DFT results

Task: estimate the HSEsol result for Mg3(PO4)2 [P2_1/c].
Answer: volume 11.0 Å³/atom

Task: estimate the r²SCAN+rVV10 result for PbFCl-type NdOCl.
Answer: volume 18.3 Å³/atom
In experiments on NdOCl (P4/nmm), the volume is 18.25 Å³/atom (diffraction).

Q: What does r²SCAN+rVV10 give for Rb2Si4O9 [P31m]?
A: The volume is 16.8 Å³/atom.

Task: estimate the r2SCAN meta-GGA result for BaLaInHfO6 [Pc].
Answer: volume 14.3 Å³/atom

Q: What does r²SCANh give for La8GaAl7O24 [Pm-3m]?
A: The volume is 10.9 Å³/atom.

Task: estimate the r2SCAN meta-GGA result for VRh4Cd4Zn [Cmmm].
Answer: volume 16.1 Å³/atom

Q: What does r2SCAN meta-GGA give for BiAsO3 [Pna2_1]?
A: The volume is 17.1 Å³/atom.

Q: What does HSE06 hybrid DFT give for BaSrSiO4 [Pnma]?
A: The volume is 17.4 Å³/atom.

Q: What does r2SCAN meta-GGA give for Ta3VP4 [P6_3/mmc]?
A: The volume is 15.5 Å³/atom.

Q: What does r²SCANh give for Ca4Al2Sb2Se3 [R-3m]?
A: The volume is 27.2 Å³/atom.

Q: What does r2SCAN meta-GGA give for NbIrZn2 [F-43m]?
A: The volume is 14.8 Å³/atom.

Task: estimate the r2SCAN meta-GGA result for In2GaO4(OH) [Pmn2_1].
Answer: volume 11.3 Å³/atom